La2CuSiAl6 (P4mm) / r2SCAN / density ρ: 4.434 g/cm^3 / ⟨dNN⟩: 2.654 Å / cell parameter a: 4.297 Å / lattice parameter c: 10.78 Å / mean bond length between the Si site and its 5 nearest neighbours: 2.572 Å
NiCuSb2 (P-3m1), (11-20) in-plane biaxial strain of +2% / r2SCAN / V/N: 19 Å3/atom; vs measured: unstrained NiCuSb2 (P-3m1): volume 18.26 Å³/atom (diffraction)
B4AsP3 (Cm) / r2SCAN / density ρ: 3.611 g/cm^3 / ⟨dNN⟩: 1.969 Å / cell parameter a: 12.10 Å / lattice parameter b: 3.232 Å / lattice parameter c: 5.600 Å / conventional unit cell angle β: 117.5 deg
ScGaO3 (R32) / r2SCAN / V/N: 11 Å3/atom